Simulation summary

Formula  Space group  Case  Theory  Remark  Result  lab value
Ag3SbO4  P-43n  uniaxially strained by +2% along [110], zero transverse strain  HSE12  doubtful  theoretical min. direct gap 1.356 eV  -
PdTl2F6  Fm-3m  -  PBEsol  doubtful: two programs disagree under PBEsol  static ε_r 16.1  -
LaNiAl4Ge2  R-3m  -  AM05  doubtful: it includes the strain energy of another functional's geometry  E_f -0.48 eV/atom  -
CaZnP  C2/m  uniaxial strain ε = +3% along [010]  evGW0@r²SCAN  -  theoretical min. direct gap 1.425 eV  -
Cs2Pb2O3  R-3m  -  GAM  doubtful  one-third of the trace of the high-frequency dielectric tensor 4.515; polarization-averaged long-wavelength refractive index 2.125  -
NiPtAg2O4  P2/m  uniaxial strain ε = +1.5% along [010]  PET-OMat-S (machine-learned potential)  -  E_strained − E_unstrained 1.524 meV per atom; σ_uniaxial (tensile > 0) 2.341 GPa  -
CaYAgSSe2  Cmcm  -  LDA  doubtful: it includes the strain energy of another functional's geometry  E_f -1.56 eV/atom  -
SnGe3SeTe3  Pm  -  rVV10  -  lowest Γ-point phonon frequency excluding acoustic modes (imaginary reported as negative) 17.26 cm⁻¹  -
ZrNbAl4  P6/mmm  -  LDA  doubtful: the cell and its end members may not have kept one structure  NbAl2–ZrAl2 mixing energy (P6/mmm endmembers as reference) 38.57 meV per atom  -
NaLiZnS2  P3m1  -  LDA+U  -  average volume per atom 16.8 A^3/atom  -
3R-WS2  -  at a pressure of 1 GPa  GFN1-xTB (tight binding)  doubtful: it relaxed to a cell whose proportions differ from the given one's by over 8%  average volume per atom 16.7 A^3/atom  WS2 (R3m) at ambient pressure: volume = 17.74 Å³/atom (diffraction)
Y2SbSe  C2/m  -  r²SCAN+SOC  -  D(E) averaged from about 0.4 eV below to about 0.4 eV above E_F 0.377 states/eV per atom  -